Calculated properties

InSbF6 [C2/m] (-3% uniaxial strain along [100]) was studied in HSE, where its theoretical E_g^dir equals 4.808 eV, its hole effective mass (harmonic mean over directions) equals 1.086 m_0, its energy difference ΔE with respect to the unstrained lattice equals 1.597 meV/atom and its uniaxial stress (tension positive) equals -0.558 GPa.
POCl3 [Pmn2_1] (at 3 GPa) was studied in B3LYP, where its theoretical E_g^dir equals 6.751 eV and its median photon energy of the optical transitions equals 12.39 eV.
Within DD-r²SCANH, Nb2O5 [C2/m] (remark: doubtful: a label or description may not fit the structure that was computed) is found to have a theoretical E_g^dir of 5.255 eV. Experiment gives Nb2O5 (orthorhombic, Pbam) a band gap of 3.5 eV.
Within HSE, BaHfSb2O8 [C2/m] is found to have a theoretical E_g^dir of 4.397 eV.
Within HSE, Ruddlesden-Popper Ba4Zr3S10 [I4/mmm] (+1.5% uniaxial strain along [110]) is found to have a theoretical E_g^dir of 1.539 eV, an energy difference ΔE with respect to the unstrained lattice of 1.578 meV/atom and a uniaxial stress (tension positive) of 1.280 GPa.
BaSrCa2Bi2O [I4mm] was studied in mBJ, where its theoretical E_g^dir equals 1.081 eV.
Within GAM, In2Si2O7 [Fd-3m] (+1% biaxial strain in the (001) plane) is found to have a theoretical E_g^dir of 2.290 eV.
AlZn2SbO6 [R3] (on the lattice of ScZn2SbO6) was studied in HSE, where its theoretical E_g^dir equals 3.078 eV.
CdZnSSe [P6_3mc] (+1% biaxial strain in the (10-10) plane) was studied in HSE, where its theoretical E_g^dir equals 2.145 eV, its energy difference ΔE with respect to the unstrained lattice equals 1.161 meV/atom and its average of the two in-plane principal stresses (tension taken as positive) equals 0.954 GPa. In experiments on Cd0.5Zn0.5S0.5Se0.5 (wurtzite, P63mc), the band gap is 2.45 eV (film, 300 K, optical transmission).
Within HISS+SOC, Mg2Ge2Sb3P [C2] is found to have a theoretical E_g^dir of 1.332 eV.
Within GW (G₀W₀@HSE06), ZrMoWO8 [Cm] (-1.5% uniaxial strain along [010]) is found to have a theoretical E_g^dir of 5.054 eV.
Within HSE, Pb2BiTaO6 [Pmm2] is found to have a theoretical E_g^dir of 2.655 eV.
ordered ZnSe0.125Te0.875 [Pmm2] (+3.6% shear strain between [100] and [001]) was studied in DFT-LDA, where its theoretical E_g^dir equals 0.704 eV.
Within rVV10, C12H16CdN2S8 [C2/m] (+0.8% biaxial strain in the (010) plane) is found to have a theoretical E_g^dir of 1.272 eV.
C8O4Se2 [Pnnm] (at 2 GPa) was studied in revM11, where its theoretical E_g^dir equals 6.954 eV.
Within HSE, InGa4PAs4 [R3m] is found to have a theoretical E_g^dir of 0.930 eV.